Computed values

DFT (PBEsol) run on Li8HfO6 (space group R-3), -1.5% biaxial strain in the (0001) plane finished: atomic volume = 8.5 Å³/atom
MACE-MPA-0+D3(BJ) (machine-learned potential) run on CdZn3S4 (space group Cm), at 12 GPa finished: atomic volume = 18.4 Å³/atom
DFT-LDA run on In2GaAsSb2 (space group Pmn2_1, no. 31), uniaxially strained by -1.2% along [100] finished: atomic volume = 29.5 Å³/atom
PET-OMat-S (machine-learned potential) run on NiAs-type MgTe (space group P63/mmc) finished: atomic volume = 26.7 Å³/atom [experiment: MgTe (P63mc): volume 33.00 Å³/atom (diffraction)]